Calculated properties

When TiWCo3Al3 (P-4m2) is calculated with PET-OMat-S (machine-learned potential), the E_form is -0.20 eV atom⁻¹.
When AlCu (P-6m2) (+2.4% biaxial strain in the (0001) plane) is calculated with DFT (LDA), the theoretical bandgap is 0.00 eV. Measurements on unstrained AlCu (C2/m) find a band gap of 0 eV (metallic, no gap).
We ran SevenNet-l3i5 (machine-learned potential) on TaSiC2 (P-4m2) and found that its compression modulus is 188 GPa.
We ran DFT (r2SCAN) on β-GaSe (P63/mmc) (+1.6% biaxial strain in the (0001) plane, other dimensions held) and found that its theoretical direct gap Eg,dir is 1.024 eV. In experiments on unstrained GaSe (P63/mmc), the smallest direct gap is 1.97 eV (powder, diffuse reflectance).